Computed values

cubic ordered Hf0.5Zr0.5Ir2 [No. 216] was studied in HSE12s, where its density of states within about 0.4 eV of the Fermi level equals 0.787 states/eV per atom.

The point defect Fe_Co in gamma′-TiCo3 (1 in 24) was studied in DFT-r2SCAN (remark: doubtful), where its density of states within about 0.4 eV of the Fermi level equals 0.728 states/eV per atom, its spin polarisation near the Fermi level equals -87.16 % and its largest spin moment on one atom equals 2.467 μB.

Within DFT-r2SCAN, cubic MgRuCoSi [No. 216] is found to have a density of states within about 0.4 eV of the Fermi level of 0.510 states/eV per atom.

Within MS1, Mg4Ag3Al [P4/mmm] is found to have a density of states within about 0.4 eV of the Fermi level of 0.293 states/eV per atom.

orthorhombic ScCrO4 [No. 63] was studied in DFT-PBEsol, where its density of states within about 0.4 eV of the Fermi level equals 0.393 states/eV per atom, its spin polarisation near the Fermi level equals 95.71 % and its largest spin moment on one atom equals 0.750 μB.

Within r²SCAN+rVV10, a neutral S vacancy (site 1 of 4) in W2MoReS8 [Imm2] (24-atom cell) is found to have a density of states within about 0.4 eV of the Fermi level of 0.165 states/eV per atom.

Ga substituting for B in SrIr2B2 [Fddd] (1 in 12) was studied in v2-sregTM, where its density of states within about 0.4 eV of the Fermi level equals 0.200 states/eV per atom.

Within MS0, W substituting for Cr (12-fold site) in Cr23C6 [Fm-3m] (1 in 23) is found to have a density of states within about 0.4 eV of the Fermi level of 0.740 states/eV per atom.

Within DFT-PBEsol, Mn substituting for Co in Mo2Rh3Co3 [P-6m2] (1 in 9) is found to have a density of states within about 0.4 eV of the Fermi level of 0.857 states/eV per atom, a spin polarisation near the Fermi level of -0.01 %, a net spin moment of the cell of 2.057 μB and a largest spin moment on one atom of 0.464 μB.

Within DFT-PBEsol, the point defect v_Ti^× (site 2 of 2) in rhombohedral ScTi2VO6 [No. 146] (40-atom cell) is found to have a density of states within about 0.4 eV of the Fermi level of 0.414 states/eV per atom, a spin polarisation near the Fermi level of 35.31 %, a net spin moment of the cell of 10.76 μB and a largest spin moment on one atom of 1.619 μB.

hexagonal CoNi [No. 187] was studied in BEEF-vdW, where its density of states within about 0.4 eV of the Fermi level equals 1.186 states/eV per atom, its spin polarisation near the Fermi level equals -74.60 % and its largest spin moment on one atom equals 1.756 μB. Experiment gives CoNi (alloy, Fm-3m) an ordered moment of 1.8 μB (for Co, neutron diffuse scattering).

The point defect Au_Pd in cubic Pd2NiZn [No. 225] (1 in 16) was studied in DFT-r2SCAN (remark: doubtful: the cells may be in different spin or electronic states, so their differences needn't come from the stated change), where its density of states within about 0.4 eV of the Fermi level equals 0.663 states/eV per atom, its spin polarisation near the Fermi level equals -63.53 %, its net spin moment of the cell equals 6.757 μB and its largest spin moment on one atom equals 0.833 μB.

Within DFT (LDA), ScTiNi4Al2 [P4/mmm] is found to have a density of states within about 0.4 eV of the Fermi level of 0.685 states/eV per atom.

Within optB88-vdW, the point defect C_i^× in rhombohedral BaMo6Te8 [No. 148] (30-atom cell) (remark: doubtful: the average over energy may be far from the value at the Fermi level itself, and can even change the other way) is found to have a density of states within about 0.4 eV of the Fermi level of 0.303 states/eV per atom.

Within DFT (LDA), tetragonal Cu5AlP [No. 123] is found to have a density of states within about 0.4 eV of the Fermi level of 0.302 states/eV per atom.

Au3Ag6In2 [C2/m] was studied in DFT-PBEsol, where its density of states within about 0.4 eV of the Fermi level equals 0.277 states/eV per atom.